Q: What does PBE give for LaScAl2O6 (No. 125) (remark: doubtful: it includes the strain energy of another functional's geometry)?
A: The E_f is -3.1 eV/atom.

Task: estimate the PBE result for Pb2BiTaS6 (No. 12).
Answer: calculated direct band gap 0.687 eV

Q: What does PBE give for Pt5InAs (No. 123) (ε_biax = +2% in the (100) plane)?
A: The mean density of states in a window of roughly ±0.2 eV centred on EF is 0.231 states/eV per atom, the E_strain is 7.524 meV/atom and the half-trace of the in-plane stress tensor (compression negative) is 3.313 GPa.

Q: What does PBE give for Na2H4NiSe2O10 (No. 2)?
A: The V/N is 11 Å³/atom.

Q: What does rSCAN give for Pb2Zn2SeSTe2 (No. 156) (remark: doubtful: the cell isn't fully relaxed)?
A: The electron effective mass is 0.34 m_e.

Task: estimate the r2SCAN+rVV10 result for AuCu3-type LuPd3.
Answer: calculated electronic band gap 0.0 eV
In experiments on it, the band gap is 0 eV (a metal, no gap).

Q: What does HSE06@PBE give for Pb2BiTaO6 (Amm2) (-2.25% biaxial strain in the (001) plane, other dimensions held)?
A: The calculated direct band gap is 2.462 eV.

Task: estimate the r2SCAN+rVV10 result for LiSbS3 (R3c).
Answer: electron effective mass 0.66 m_e

Task: estimate the PBEsol result for In3GaAl2Sb6 (No. 115) (ε_biax = +2% in the (001) plane).
Answer: V/N 32 Å³/atom

Task: estimate the PBEsol result for ZnTe (ε_biax = +0.5% in the (110) plane).
Answer: density ρ 5.706 g/cm³, mean nearest-neighbour distance 2.630 Å, minimum distance from Zn to its nearest neighbors 2.630 Å, maximum distance from Zn to its first-shell neighbors 2.635 Å and perpendicular strain ε⊥ along the (110) normal -0.356 %
When unstrained ZnTe (F-43m) is measured, the density is 5.72 g/cm³.

Q: What does PBEsol give for a free-standing 2D crystal of Ga4Se3S (+1% in-plane biaxial strain)?
A: The calculated electronic band gap is 1.9 eV.

Q: What does PBE give for RuFe2Co (No. 123)?
A: The V/N is 12 Å³/atom.